Computed values

| Formula | Symmetry | System | Theory | Remark | Result | experiment |
|---|---|---|---|---|---|---|
| tetragonal Sr2PbHfO6 | P4/mmm | - | PBEsol | - | mean electron effective mass 0.22 electron masses | - |
| cubic Ba2CaOsO6 | Fm-3m | at 12 GPa | TPSS | - | net magnetic moment 0.19 μB per atom | - |
| hexagonal Zr4Al3 | P6/mmm | -2.4% biaxial strain in the (0001) plane | r2SCAN | - | lattice constant a 5.309 Å; lattice constant c 5.464 Å; density 5.552 g/cm³; mean distance to the nearest neighbour 2.760 Å; shortest distance from Zr to its first shell of neighbours 2.613 Å; longest distance from Zr to its first shell of neighbours 3.332 Å | unstrained Zr4Al3 (P6/mmm): a = 5.43, c = 5.39 Å, density = 5.3 g/cm³ (theoretical density) |
| orthorhombic HfWCN | Pmn2_1 | - | LDA | - | density 14.87 g/cm³; mean distance to the nearest neighbour 2.171 Å; lattice constant a 2.930 Å; lattice constant b 5.715 Å; lattice constant c 5.179 Å; mean distance from the Hf site to its 6 nearest neighbours 2.245 Å | - |
| rhombohedral BiRuFe2O6 | R3 | - | LAK | doubtful: it includes the strain energy of another functional's geometry | formation energy -1.46 eV per atom | - |
| trigonal AlBN2 | P3m1 | -3% biaxial strain in the (0001) plane | PBEsol | - | volume 7.8 Å³ per atom | - |
| Li2Mn3SbO8 | C2/m | - | PBE | - | net magnetic moment 0.28 μB per atom | - |
| Heusler TiFe2Sn | Fm-3m | -2.4% biaxial strain in the (001) plane, other dimensions held | AM05 | - | density of states within about 0.2 eV of the Fermi level 0.244 states/eV per atom; mean Fermi velocity 1.640 10⁵ m/s | - |
| monoclinic InGaAsP | Pm | - | HSE03 | doubtful: it includes the strain energy of another functional's geometry | energy relative to the Pmc21 order 13.30 meV/atom | - |
| CoNiB | Ima2 | - | PBE | - | density of states within about 0.2 eV of the Fermi level 1.018 states/eV per atom; spin polarisation near the Fermi level -35.92 %; largest spin moment on one atom 0.434 μB | - |
| tetragonal MoGeSi | I4mm | - | PET-MAD-S 1.6 (machine-learned potential) | - | formation energy -0.26 eV per atom | - |
| hexagonal InAlS3 | P6_3/mmc | - | LDA | - | mean electron effective mass 0.15 electron masses | - |